DFT results

Compound; Space group; System; measured; Functional; V/N [Å³/atom]
niobium (Nb); -; uniaxial strain ∥ [001]: +0.75%; unstrained Nb (Im-3m): volume 18.07 Å³/atom (diffraction); GFN1-xTB (tight binding); 19.1
ScCo2ZnGe2; P-3m1; -; -; MACE-MPA-0 (machine-learned potential); 14.7
Ta4CuIrAl4; Amm2; -; -; HSE12; 15.6
LaRhNiGa2; I-4m2; -; -; PET-OMat-S (machine-learned potential); 18.5
Zr3Te; Pm-3m; -; -; r2SCAN+SOC; 21.9
ZrPd2; I4/mmm; -; -; HSE; 17.1
Cd2GeSiAs4; I-4; at 3 GPa; -; PET-OMat-S (machine-learned potential); 24.4
MgHfPt2; Fm-3m; -; -; r²SCAN; 16.9
TiNb4CN4; P3m1; -; -; r²SCAN; 10.8
CaWO4; I41/a; +0.75% biaxial strain in the (001) plane; unstrained CaWO4 (I41/a): volume 13.03 Å³/atom (diffraction); GGA-PBEsol; 12.9
CsCl-type rhodium aluminide; -; (111) in-plane biaxial strain of -1%; -; r²SCAN; 13.0
MgSnO3; Cmcm; -; -; WC; 11.2
Ti2AlC; R3m; -; -; GGA-PBEsol; 13.6
HfPt7; Fm-3m; -; -; r²SCAN; 15.7
LuCuSi; P63mc; -; LuCuSi (P63/mmc): volume 17.33 Å³/atom (diffraction); HSE; 17.5
Nb5Mo3C4; Cm; -; -; HSE; 13.2